Computed values

When Sb2SnZn (I-42d) is measured, the bulk modulus is 52.6 GPa (polycrystal, from pulse-echo speeds of sound extrapolated to zero porosity). Sb$_{2}$SnZn in Pmma, #51 was studied in r2SCAN+rVV10, where its B$_{0}$ equals 49 GPa.
Within r2SCAN, K3Mg2Mn4Zn6P9 in Cm is found to have a FM stabilisation energy against the most favourable competing order of -174 meV per magnetic atom.
Ta3Pt4C in P63/m was studied in r2SCAN, where its ΔH$_{f}$ equals -0.57 eV atom⁻¹.
Within r2SCAN+U+rVV10, F$_{8}$MoV in P$\bar{1}$, #2 is found to have a cell volume per atom of 14.1 A^3/atom.
CrRu$_{2}$Ta in Fm$\bar{3}$m, #225 was studied in r2SCAN, where its largest atomic magnetic moment equals 2.92 μ_B, its net magnetization equals 0.00 T, its absolute value of the spin polarization at E$_{F}$ equals 0.00 % and its FM stabilisation energy against the most favourable competing order equals -32 meV per magnetic atom.
BiScSe$_{3}$ in R$\bar{3}$, #148 was studied in r2SCAN+rVV10, where its magnetization M equals 0.00 μB per atom.
Within r2SCAN, CuGaMoO$_{5}$ in Pca2$_{1}$, #29 is found to have a calculated minimum direct band gap of 1.10 eV.
Within r2SCAN, Ba$_{8}$O$_{23}$Zr$_{8}$ in P4/mmm, #123 (spin-unpolarized) is found to have a ΔH$_{f}$ of -3.51 eV atom⁻¹.
BGaMn in Pmmn, #59 was studied in r2SCAN, where its cell volume per atom equals 11.6 A^3/atom.
Z-phase CrNTa (double counting: following, bands: r2scan, kelvin: 600) was studied in r2SCAN+DMFT at 600 K, paramagnetic, where its DMFT gap in the paramagnetic phase equals 0.0 eV, its correlation-induced mass enhancement calculated with DMFT equals 1.15, its DMFT-calculated electronic heat capacity coefficient per f.u. equals 2.4 mJ/(mol K²), its long-time local moment from DMFT equals 0.10 μ_B and its DMFT instantaneous local magnetic moment equals 1.81 μ_B.
Within a photovoltaic cell's simulation (drift-diffusion from r2SCAN and HSE06, with an input set by hand), defect chalcopyrite ZnGa2Se4 in I-4 (light: 520, lifetime: 1, gap: HSE06, bands: semilocal, shift: -0.19) (remark: with an input set by hand) is found to have a power conversion efficiency under 520 nm laser illumination of 59.1 %, an open-circuit voltage under 520 nm laser illumination of 1.71 V, a short-circuit responsivity under a 520 nm laser of 414 mA/W and a FF (laser, λ = 520 nm) of 84 %.
Within r2SCAN+rVV10, Bi$_{2}$FeTe$_{5}$Zn in C2/m, #12 is found to have a volumetric mass density of 7.03 g/cm^3, an energy above the lowest-energy combination of other phases of 152 meV/atom, an atomization energy per atom of 2.83 eV atom⁻¹ and a N(E$_{F}$) of 0.20 per eV per atom.
Within rev-vdW-DF2, K$_{2}$Se$_{3}$Sn$_{2}$ in Pmmn, #59 is found to have a volumetric mass density of 3.90 g/cm^3 and an energy above the lowest-energy combination of other phases of 74 meV/atom.
Within r2SCAN+U, MnFeVO5 in Cmc21 is found to have a modulus of rigidity of 33 GPa and an elastic modulus of 89 GPa.
Nb$_{2}$SbTi$_{3}$ in P$\bar{3}$c1, #165 was studied in r2SCAN, where its ΔH$_{f}$ equals -0.31 eV atom⁻¹.
the Lu$_{2}$OsReRu$_{8}$Sn$_{5}$Ta$_{3}$ (115) surface in Pmm2, #25 was studied in r2SCAN, where its surface energy σ equals 1.91 J m⁻².
Within r2SCAN, Fe$_{6}$La$_{12}$Sb in Im$\bar{3}$, #204 is found to have a calculated energy band gap of 0.00 eV.
FeN$_{6}$P$_{3}$ in Ibam, #72 was studied in r2SCAN+rVV10, where its volumetric mass density equals 3.69 g/cm^3, its energy above the lowest-energy combination of other phases equals -50 meV/atom and its atomization energy per atom equals 4.89 eV atom⁻¹.
Within PBEsol, the Mn$_{3}$TiVZr (11$\bar{2}$1) surface in P6$_{3}$mc, #186 (spin-unpolarized) is found to have a surface energy σ of 2.97 J m⁻².
BC$_{2}$LiO$_{6}$ in I$\bar{4}$2d, #122 was studied in r2SCAN, where its volumetric mass density equals 2.30 g/cm^3, its energy above the lowest-energy combination of other phases equals 172 meV/atom and its atomization energy per atom equals 5.67 eV atom⁻¹.
Within r2SCAN, the BiInO$_{3}$ (31$\bar{1}$) surface in C2/c, #15 is found to have a surface energy σ of 0.93 J m⁻².
Within r2SCAN+U, GeO$_{5}$Ti$_{2}$ in P4/nmm, #129 is found to have a cell volume per atom of 15.8 A^3/atom.
Ga$_{2}$MgP$_{4}$Si in I$\bar{4}$2m, #121 was studied in DD-RSH-CAM with spin-orbit coupling, where its calculated DD-RSH-CAM direct–fundamental gap difference E$_{g}$,dir − E$_{g}$ equals 0.00 eV.
InMnO$_{5}$Y in P4/nmm, #129 was studied in r2SCAN+U, where its ΔH$_{f}$ equals -2.31 eV atom⁻¹.
2H-CuO$_{2}$Y in P6$_{3}$/mmc, #194 was studied in the RPA on formation and cohesion (on r2SCAN's orbitals), where its RPA cohesive energy equals 5.76 eV atom⁻¹ and its RPA formation energy equals -2.65 eV atom⁻¹.
Ba3MgMn6Cu2As6Te2 in Imm2 was studied in r2SCAN, where its cell volume per atom equals 23.6 A^3/atom.
Experiment gives AsOYZn (P4/nmm) a band gap of 1.9 eV (optical). Within HSE06, AsOYZn in P4/nmm, #129 is found to have a calculated minimum direct band gap of 1.81 eV and a volumetric mass density of 5.89 g/cm^3.
Within r2SCAN+rVV10, the BiCl$_{6}$Ga (20$\bar{1}$) surface in Cm, #8 is found to have a surface energy σ of 0.19 J m⁻².
BO in Pnnm, #58 was studied in r2SCAN+rVV10, where its magnetization M equals 0.00 μB per atom.
Ag$_{2}$As$_{2}$V in C2/m, #12 was studied in r2SCAN+rVV10, where its ΔH$_{f}$ equals -0.21 eV atom⁻¹.
Within r2SCANh, FO$_{2}$V in P1, #1 is found to have a magnetization M of 0.00 μB per atom.
Within r2SCAN+U, InMn$_{2}$O$_{6}$W in P1, #1 is found to have a ΔH$_{f}$ of -2.02 eV atom⁻¹.